Calculated properties

Formula	Space group	System	Theory	Result	experiment
Nb₃WMo₆	P2₁/m	(111̄) surface plane	r²SCAN	γ_surf 3.3 J m⁻²	-
PdSe (palladium(II) selenide)	P4₂/mbc	-	G0W0 with spin-orbit coupling	calculated band-gap energy 0.7 eV	PdSe (P42/m): band gap = 0.2 eV (thermal gap)
Pt₄Zn₃Al	I4/mmm	(116) surface plane	r²SCAN	work function 4.8 eV	-
Sc₂CoGe₂	C2/m	-	r²SCAN	ρ_calc 5.75 g/cm3; decomposition energy (negative if stable) 12 meV per atom; cohesion energy 4.87 eV/atom; N(E_F) 0.57 per eV per atom	-
La₄Ti₃O₁₂	R3̄	-	HSEsol	calculated smallest valence-to-conduction band separation at the same k-point 4.60 eV; ρ_calc 6.54 g/cm3; decomposition energy (negative if stable) 8 meV per atom	band gap = 3.9 eV (powder, diffuse reflectance)
ZrCu₇Al₅	Imm2	-	r²SCAN	spin polarization of the current (negative for minority spin) 0.00 %; minimum plasma frequency over all directions 3.92 eV; maximum plasma frequency over all directions 5.44 eV; ρλ 16.6 10⁻¹⁶ Ω m²; ρ × λ (best axis) 11.2 10⁻¹⁶ Ω m²; ρ_0λ along the worst transport axis 22.2 10⁻¹⁶ Ω m²	-
Zr₂AlGe	Amm2	-	r²SCAN	modulus of rigidity (G) 78 GPa; elastic modulus 193 GPa	-
MgHg₇Zn₈S₁₆	P1	-	r²SCANh	bandgap calculated with spin–orbit coupling (SOC) 1.64 eV; ρ_calc 5.73 g/cm3; decomposition energy (negative if stable) 47 meV per atom	-